Simulation summary

MgS (#186) | PET-OMat-S+D3(BJ) (machine-learned potential) | mean lattice thermal conductivity at 300 K 19.02 W/(m K) | lattice thermal conductivity across the c axis at 300 K 20.36 W/(m K) | lattice thermal conductivity along the c axis at 300 K 16.34 W/(m K) | mean lattice thermal conductivity at 300 K with a single isotope of each element 19.77 W/(m K)
HfTiNbAu (#99) | M06-SX | calculated band gap 0.00 eV
Sc6AlGaSi4 (C2/m), -1.6% biaxial strain in the (001) plane | DFT (r2SCAN) | density of states within about 0.4 eV of the Fermi level 0.496 states/eV per atom | energy relative to the unstrained cell 7.859 meV/atom | mean in-plane stress, positive in tension -4.390 GPa
BaMg4Sn2Si (P4/mmm), on the lattice of BaMg4Ge2Si | PET-MAD-S 1.6 (machine-learned potential) | lowest optical phonon at the zone centre (negative if imaginary) 66.23 cm⁻¹
BaMg2Ge2 (I4/mmm) | HSE03+SOC | calculated band gap 0.00 eV
SrCr2C2 (#139), ε_biax = +1% in the (001) plane | DFT-PBEsol | volume 14.0 Å³ per atom
Rh4Ni2AlIn5 (#139) | WC | calculated band gap 0.00 eV
Be2RuH6 (Fm-3m) | PBEsol+DMFT | largest lasting moment of a d shell in the paramagnet 0.020 μB | largest instantaneous moment of a d shell 1.254 μB
CsCl-type BaTe, under 1.5 GPa pressure | r²SCAN+D3(BJ) | volume 36.2 Å³ per atom [lab value: BaTe (Fm-3m) at ambient pressure: volume 42.62 Å³/atom (diffraction)]
Sn3SeS5 (#156), under biaxial strain of +1.5% in the (0001) plane, other dimensions fixed | rVV10 (remark: without LO-TO splitting) | top optical phonon 312 cm⁻¹
HfGeO4 (#65), under 10 GPa pressure | DD-r²SCANH | calculated smallest direct gap 4.451 eV
ordered Sc0.25Al0.75N (#160), ε_biax = -0.75% in the (0001) plane | HSEsol | calculated smallest direct gap 4.401 eV
BaPtPb3 (#107) | MACE-MPA-0 (machine-learned potential) | bulk modulus 40 GPa
PbCl4 (#15) | HSE06+D3(BJ) (remark: without LO-TO splitting) | top optical phonon 352 cm⁻¹
Ba4BiTe2Br (#139) | GW (G0W0@HSE06) | calculated band gap 1.45 eV
ordered TiSb0.5P0.5 (#194) | hybrid DFT (HSE06) | calculated band gap 0.00 eV
Ti2NiGa (#123) | DFT-PBEsol | energy of formation -0.44 eV per atom
W3TaSi2C6 (P3m1) | MACE-MPA-0 (machine-learned potential) | lowest optical phonon at the zone centre (negative if imaginary) -43.48 cm⁻¹
PtAu3 (#123), same cell size and shape as NiAu3 | EAM (force field) | lowest optical phonon at the zone centre (negative if imaginary) 73.16 cm⁻¹
ordered ZnS0.8Te0.2 (#156) | TM | calculated band gap 0.36 eV
CaTlInBr4 (#8) | DFT (LDA) | mean electron mass 0.53 electron masses
Al5Sb3Te3 (Pmm2) | rMS-RPBEl | volume 32.1 Å³ per atom
Cd2TeS (P-4m2) | PET-OMAD-S (machine-learned potential) | mean lattice thermal conductivity at 300 K 4.470 W/(m K) | lattice thermal conductivity across the c axis at 300 K 4.887 W/(m K) | lattice thermal conductivity along the c axis at 300 K 3.635 W/(m K) | mean lattice thermal conductivity at 300 K with a single isotope of each element 4.541 W/(m K)
NbRhPtPd (#119) | DFT (LDA) | density of states within about 0.2 eV of the Fermi level 0.663 states/eV per atom | mean Fermi velocity 3.612 10⁵ m/s
GaAl3P2Sb2 (#115), ε_[001] = +2%, uniaxial | hybrid DFT (HSE06) | calculated band gap 1.44 eV
ordered Si0.5Ge0.5 (#164), ε_biax = -1.5% in the (0001) plane | GFN1-xTB (tight binding) | volume 22.6 Å³ per atom
Ra3SrSe4 (#65), same cell size and shape as Ra3SrS4 | DFT (r2SCAN) | lowest optical phonon at the zone centre (negative if imaginary) 40.52 cm⁻¹ | mean electronic relative permittivity 4.889 | long-wavelength refractive index (mean over directions) 2.211
BaNiO3 (#186), ε_biax = -1% in the (0001) plane | r²SCANh | calculated smallest direct gap 2.707 eV
Hf2CSn (#160) | r²SCAN+rVV10 (remark: doubtful: it includes the strain energy of another functional's geometry) | energy of formation -0.88 eV per atom
RbKAgTiOF5 (#44) | DFT (r2SCAN) | lowest optical phonon at the zone centre (negative if imaginary) -57.62 cm⁻¹
ZrRhSb (F-43m), +1% biaxial strain in the (110) plane | DFT (r2SCAN) | density 8.303 g/cm³ | mean distance to the nearest neighbour 2.725 Å | shortest distance from Rh to its first shell of neighbours 2.723 Å | longest distance from Rh to its first shell of neighbours 2.753 Å | strain normal to the (110) plane -0.844 %
Li4CaP2 (#166) | PET-OMat-S+D3(BJ) (machine-learned potential) | lowest optical phonon at the zone centre (negative if imaginary) 159.5 cm⁻¹ | mean lattice thermal conductivity at 300 K 4.527 W/(m K) | lattice thermal conductivity across the c axis at 300 K 4.738 W/(m K) | lattice thermal conductivity along the c axis at 300 K 4.105 W/(m K) | mean lattice thermal conductivity at 300 K with a single isotope of each element 4.579 W/(m K)